Computed values

Crystal	Symmetry	System	observed	Method	Remark	Formation energy [eV/atom]
tetragonal SnGeSe2	#123	-	-	DFT-PBEsol	-	-0.31
FeNbO4	F222	-	-	DFT (r2SCAN)	doubtful: it includes the strain energy of another functional's geometry	-2.35
BiI3	P-3	-	BiI3 (R-3): formation enthalpy = -151 kJ/mol (298 K)	PET-OMat-S+D3(BJ) (machine-learned potential)	-	-0.77
SnSi2	Imm2	-	-	SCAN	doubtful: it includes the strain energy of another functional's geometry	0.16
orthorhombic Cu5AgSn2	#25	-	-	DFT (r2SCAN)	doubtful: it includes the strain energy of another functional's geometry	0.07
orthorhombic MgFe11O16	#25	-	-	PBE+U	-	-1.77
tetragonal Cd3SSe2	#119	-	-	MACE-MPA-0 (machine-learned potential)	-	-0.64
orthorhombic Mn2HfCrO6	#25	-	-	PBE+U	-	-2.38
monoclinic Co3Cu5	#10	-	-	DFT (LDA)	doubtful: it includes the strain energy of another functional's geometry	0.19
orthorhombic TiVSi2	#65	-	-	PET-OMat-S (machine-learned potential)	-	-0.40
orthorhombic HgSO4	#31	-	formation enthalpy = -707.4 kJ/mol, or -1.222 eV/atom (powder, standard thermochemical table)	DFT-PBEsol	-	-1.10
hexagonal SnGe	#194	-	-	DFT (LDA)	-	0.16
cubic Mn21In2B6	#225	-	-	DFT-PBE	-	-0.10
rhombohedral Bi3Sb5	#160	-	-	DFT-PBEsol	-	0.00
monoclinic ZrHfH4	#12	-	-	MACE-MPA-0 (machine-learned potential)	doubtful: it relaxed to a cell whose proportions differ from the given one's by over 8%	-0.59
trigonal WTiAl10	#149	-	-	DFT-PBEsol	-	-0.17
trigonal MoVSeTe3	#156	-	-	MACE-MPA-0 (machine-learned potential)	doubtful: it includes the strain energy of another functional's geometry	-0.40
monoclinic ScGa2BN4	#6	-	-	DFT (LDA)	doubtful: it includes the strain energy of another functional's geometry	-0.98
hexagonal InVP2Cl2	#187	-	-	SCAN	doubtful: it includes the strain energy of another functional's geometry	-0.51
tetragonal SrPbNb2O6	#121	-	-	RPBE	doubtful: it includes the strain energy of another functional's geometry	-2.23
cubic BiTe	#216	-	BiTe (P-3m1): formation enthalpy = -34 kJ/mol (298 K, EMF of concentration cells)	PET-OMat-S (machine-learned potential)	doubtful: it includes the strain energy of another functional's geometry	0.20
cubic Sr2MgReS6	#225	relaxed from Fm-3m	-	DFT-PBEsol	-	-1.04
tetragonal HfTiGe2O8	#119	-	-	MACE-MPA-0 (machine-learned potential)	-	-2.53
cubic EuSmB12	#225	-	-	PBE+U	-	-0.47
tetragonal WTeCrMoS12	#75	-	-	DFT-PBE	doubtful: it includes the strain energy of another functional's geometry	-0.14
Ge3Hf3N8	R3	-	-	DFT-PBE	-	-0.64
monoclinic Fe2GaSb	#4	-	-	DFT-PBEsol	doubtful: it includes the strain energy of another functional's geometry	0.03
rhombohedral Al8P7N	#160	-	-	DFT-PBE	-	-0.59
rhombohedral CuInCl4	#166	-	-	PET-OMat-S+D3(BJ) (machine-learned potential)	-	-0.89
orthorhombic Ru3Co5	#25	-	-	revTPSS	doubtful: it includes the strain energy of another functional's geometry	0.20
Y4Pd4GaBi	P4/m	-	-	PET-OMAD-S (machine-learned potential)	-	-0.89
trigonal MgPb2Zn3Se6	#157	-	-	PET-OMat-S+D3(BJ) (machine-learned potential)	-	-0.56